{"compound": "BeAu2SiTe4", "space_group": "I-42m, No. 121", "method": "mBEEF", "E_form [eV per atom]": -0.16}
{"compound": "BeZn3Te4", "space_group": "I-42m, No. 121", "method": "PET-OMAD-S+D3(BJ) (machine-learned potential)", "E_form [eV per atom]": -0.31}
{"compound": "Mg3HgSSe3", "space_group": "Pm", "method": "DFT-r2SCAN", "E_form [eV per atom]": -1.18}
{"compound": "Zr3CrAl2C2", "space_group": "P3m1", "method": "AM05", "remark": "doubtful: it includes the strain energy of another functional's geometry", "E_form [eV per atom]": -0.48}
{"compound": "Pd5Al", "space_group": "P4/mmm, No. 123", "method": "BEEF-vdW", "remark": "doubtful: it includes the strain energy of another functional's geometry", "E_form [eV per atom]": -0.34}
{"compound": "Sr4Sb2S", "space_group": "I4/mmm, No. 139", "method": "DFT-HSE06", "E_form [eV per atom]": -1.39}
{"compound": "TiPt", "space_group": "P4/nmm, No. 129", "method": "DFT-PBEsol", "E_form [eV per atom]": -0.78}
{"compound": "TiSe3", "space_group": "Cmcm, No. 63", "method": "HSE06+D3(BJ)", "remark": "doubtful: it includes the strain energy of another functional's geometry", "E_form [eV per atom]": -0.96}
{"compound": "Hf4ZrBN4", "space_group": "I4/m", "method": "SCAN+rVV10", "E_form [eV per atom]": -1.81}
{"compound": "Lu2Ru2O7", "space_group": "Fd-3m, No. 227", "method": "DFT-PBEsol", "remark": "doubtful", "E_form [eV per atom]": -2.23}
{"compound": "TiVCu", "space_group": "Cmmm, No. 65", "method": "PET-OMat-S (machine-learned potential)", "E_form [eV per atom]": 0.00}
{"compound": "Re5S2Se4Te4", "space_group": "P3m1, No. 156", "method": "DFT-HSE06", "remark": "doubtful: it includes the strain energy of another functional's geometry", "E_form [eV per atom]": 0.10}
{"compound": "CdTa2O6", "space_group": "P4_2/mnm, No. 136", "method": "MACE-MPA-0 (machine-learned potential)", "E_form [eV per atom]": -2.65}
{"compound": "HfScAl", "space_group": "P6_3/mmc, No. 194", "method": "DFT-HSE06", "E_form [eV per atom]": -0.25}
{"compound": "CaSnBr4", "space_group": "C2/m, No. 12", "method": "DFT (LDA)", "E_form [eV per atom]": -1.70}
{"compound": "CoPtNi2Ge2", "space_group": "P4mm, No. 99", "method": "SevenNet-0 (machine-learned potential)", "E_form [eV per atom]": -0.27}
{"compound": "Fe3Cu5", "space_group": "P2/m", "method": "DFT-HSE06", "remark": "doubtful: it includes the strain energy of another functional's geometry", "E_form [eV per atom]": 0.28}
{"compound": "ScAuSn", "space_group": "P-6m2, No. 187", "method": "DFT-r2SCAN", "E_form [eV per atom]": -0.66}
{"compound": "GeSnC", "space_group": "I4_1md, No. 109", "method": "DFT-HSE06", "E_form [eV per atom]": 0.85}
{"compound": "As2Ga2S3Te3", "space_group": "R3m, No. 160", "method": "rev-vdW-DF2", "E_form [eV per atom]": -0.25}
{"compound": "Zr2TiS6", "space_group": "P-31m, No. 162", "system": "P-31m order with 33% unlike pairs", "method": "optB88-vdW", "remark": "doubtful: it includes the strain energy of another functional's geometry", "E_form [eV per atom]": -1.85}
{"compound": "Fe2Si8As3P5", "space_group": "P1, No. 1", "system": "P1 order with 47% unlike pairs", "method": "DFT-r2SCAN", "E_form [eV per atom]": -0.19}
{"compound": "WV2C", "space_group": "Cmcm, No. 63", "method": "WC", "remark": "doubtful: it includes the strain energy of another functional's geometry", "E_form [eV per atom]": -0.30}
{"compound": "MoCo3", "space_group": "Pmmn, No. 59", "method": "DFT (LDA)", "remark": "doubtful: it includes the strain energy of another functional's geometry", "E_form [eV per atom]": -0.13, "expt.": "MoCo3 (P63/mmc): formation enthalpy -21.2 kJ/mol (298 K, solid-electrolyte emf data)"}
{"compound": "Ti6Bi2P", "space_group": "P-62m, No. 189", "method": "DFT-HSE06", "remark": "doubtful: it includes the strain energy of another functional's geometry", "E_form [eV per atom]": -0.58}
{"compound": "PtPd2Al", "space_group": "P4/mmm, No. 123", "method": "LAK", "E_form [eV per atom]": -0.56}
{"compound": "Cu3PSSe3", "space_group": "Cm, No. 8", "method": "DFT-r2SCAN", "E_form [eV per atom]": -0.25}
{"compound": "In3GaSe3S", "space_group": "R3m, No. 160", "method": "SevenNet-l3i5+D3(BJ) (machine-learned potential)", "E_form [eV per atom]": -0.52}
{"compound": "Ca2FeRh3", "space_group": "R-3m, No. 166", "method": "DFT-r2SCAN", "remark": "not the ground state; doubtful: it includes the strain energy of another functional's geometry", "E_form [eV per atom]": -0.35}
{"compound": "W3Ta2MoAl2", "space_group": "Pm, No. 6", "method": "DFT-r2SCAN", "E_form [eV per atom]": -0.18}
{"compound": "Hf2ZrSiO8", "space_group": "P-42m", "method": "DFT (LDA)", "remark": "doubtful: it includes the strain energy of another functional's geometry", "E_form [eV per atom]": -3.67}
{"compound": "HfTiNbN3", "space_group": "P3m1, No. 156", "method": "DFT-PBEsol", "E_form [eV per atom]": -1.65}